{"formula": "SbFeO3", "sg": "R3c, no. 161", "xc": "PET-OMat-S (machine-learned potential)", "modulus of rigidity (Hill average) [GPa]": 20.10, "Young's modulus E in the Hill approximation [GPa]": 53.40, "Voigt-Reuss-Hill Poisson ratio ν_VRH": 0.328, "vL (polycrystal) [km s⁻¹]": 3.796, "polycrystalline transverse sound velocity [km s⁻¹]": 1.919, "ΘD (elastic) [K]": 267.5}
{"formula": "chalcopyrite silver indium telluride", "xc": "PET-MAD-S 1.6 (machine-learned potential)", "modulus of rigidity (Hill average) [GPa]": 10.79, "Young's modulus E in the Hill approximation [GPa]": 29.73, "c11 [GPa]": 47.89, "c12 [GPa]": 37.67, "c13 [GPa]": 36.38, "c33 [GPa]": 47.53}
{"formula": "perovskite potassium magnesium fluoride", "measured": "shear modulus = 48.8 GPa, C11 = 138.5 GPa (298 K, ultrasonic pulse superposition), C12 = 44.1 GPa (298 K, ultrasonic pulse superposition), C44 = 50 GPa (298 K, ultrasonic pulse superposition), Poisson's ratio = 0.233 (perovskite, single crystal, 293 K, Hill average of single-crystal constants, ultrasonic pulse)", "xc": "PET-OMat-S (machine-learned potential)", "modulus of rigidity (Hill average) [GPa]": 42.79, "Young's modulus E in the Hill approximation [GPa]": 105.8, "c11 [GPa]": 122.3, "c12 [GPa]": 39.29, "c44 [GPa]": 43.67, "Voigt-Reuss-Hill Poisson ratio ν_VRH": 0.237}
{"formula": "In6GaSb7", "sg": "R3m, no. 160", "xc": "SevenNet-0 (machine-learned potential)", "modulus of rigidity (Hill average) [GPa]": 12.63, "Young's modulus E in the Hill approximation [GPa]": 34.05, "c11 [GPa]": 55.09, "c12 [GPa]": 29.08, "c13 [GPa]": 27.41, "c33 [GPa]": 57.99}